Computed values

Q: What does SevenNet-l3i5 (machine-learned potential) give for trigonal Ni4CuAu (P-3m1, No. 164) (m/n superlattice, m = 1, n = 1)?
A: The enthalpy of formation is 0.2 eV atom⁻¹.

Q: What does rev-vdW-DF2 give for tetragonal SmOBr (P4/nmm, No. 129)?
A: The enthalpy of formation is -2.9 eV atom⁻¹.
In experiments on SmOBr (P4/nmm), the formation enthalpy is -941.3 kJ/mol (with estimated heat capacities, at 298 K, by Knudsen effusion).

Q: What does PBEsol+D3(BJ) give for monoclinic ordered CsSn0.5Ge0.5ClBr2 (Cm, No. 8) (m/n superlattice, m = 1, n = 1) (remark: doubtful: it includes the strain energy of another functional's geometry)?
A: The enthalpy of formation is -1.5 eV atom⁻¹.

Q: What does SevenNet-l3i5 (machine-learned potential) give for Ni2Au (P-3m1)?
A: The enthalpy of formation is 0.2 eV atom⁻¹.